Simulation summary

With r2SCAN, we obtain for the strontium manganese phosphide SrMn₂P₂ (I4/mmm) a convex hull distance ΔE_hull of 0.0 meV per atom, an energy of cohesion of 4.00 eV/atom and a density of 4.36 g cm⁻³.
Experimentally, Cl3NiRb (P63/mmc) has a volume of 24.74 Å³/atom (diffraction). Calculations on hexagonal perovskite Cl₃NiRb with r²SCAN+U yield a V/N of 25.1 Å3/atom.
With r²SCAN + SOC, we obtain for conduction electrons in yttrium sulfide Y₂S₃ (Pnma) (remark: The undoped crystal's own electrons and holes change the coefficient by 10 μV/K or more up to 10¹⁸ per cm³ at 900 K, and the second set's often at heavier doping and lower temperature too. Those values hang on the gap, and on giving electrons and holes the same relaxation time. r2SCAN usually makes a gap too narrow. HSE06 gives these bands a gap of 1.44 eV) a Seebeck coefficient (1e+18 cm⁻³ doping, 300 K) of -399 uV/K, a Seebeck coefficient (1e+19 cm⁻³ doping, 300 K) of -209 uV/K and a Seebeck coefficient (1e+20 cm⁻³ doping, 300 K) of -67 uV/K.
Calculations on conduction electrons in barium bismuth oxide Ba₄Bi₂O (I4mm) with HSE06 + SOC yield a Seebeck coefficient (1e+18 cm⁻³ doping, 900 K) of -127 uV/K, a Seebeck coefficient (1e+19 cm⁻³ doping, 900 K) of -277 uV/K and a Seebeck coefficient (1e+20 cm⁻³ doping, 900 K) of -139 uV/K.